First-principles data

Zr₂Ni₁₂P₇ [P6̄] | r2SCAN meta-GGA | magnetic moment 0.00 μB per atom
SrLaAu₃ [Cmcm] | r2SCAN meta-GGA | shear modulus 9 GPa | Young's modulus 25 GPa
VFeCoSi [F4̄3m] | r2SCAN meta-GGA | largest atomic moment 1.26 μB | magnetisation 0.52 T | size of the spin polarisation at Fermi level 89 % | lead of parallel spins over the best other order 64 meV per magnetic atom; vs measured: VFeCoSi (alloy, Fm-3m): saturation moment per atom = 0.525 μB (film, 10 K, saturation magnetisation)
V₃Mo₂B₆(131) [Cmmm] | r2SCAN meta-GGA | surface energy 2.79 J/m²
L12 TaRh₃(110) [Pm3̄m] | r2SCAN meta-GGA | work function 4.26 eV
Sc₃S₄ [I4/mmm] | r2SCAN meta-GGA | volume 19.7 Å³ per atom
BaCoO₂ [P3₁21], gap: HSE06, wavelength: 589, thickness: 500 | r²SCAN+U with independent particles and HSE06's gap | spread of the onset of absorption between polarisations 0.20 eV | absorption coefficient at 589 nm 0.00 per μm | limiting solar efficiency of a film 500 nm thick 1.8 % | electronic permittivity by independent particles 3.89 | Abbe number 20.8
PbMn₂O₆ [P3̄1m], transition: either | HSE06 fit to orders | Curie-Weiss temperature by the fit to orders in HSE06 60 K
Mg₂CdTe₃(010) [Cc] | r2SCAN meta-GGA | ionization energy 5.99 eV
marcasite-type ruthenium diphosphide | r2SCAN meta-GGA | volume 14.6 Å³ per atom; vs measured: volume = 14.42 Å³/atom (diffraction)
Sc₂Re₂B₂C(112̄) [C2/m] | r2SCAN meta-GGA | work function 3.73 eV
LuNiC₂ [Cm] | r2SCAN meta-GGA | magnetic moment 0.00 μB per atom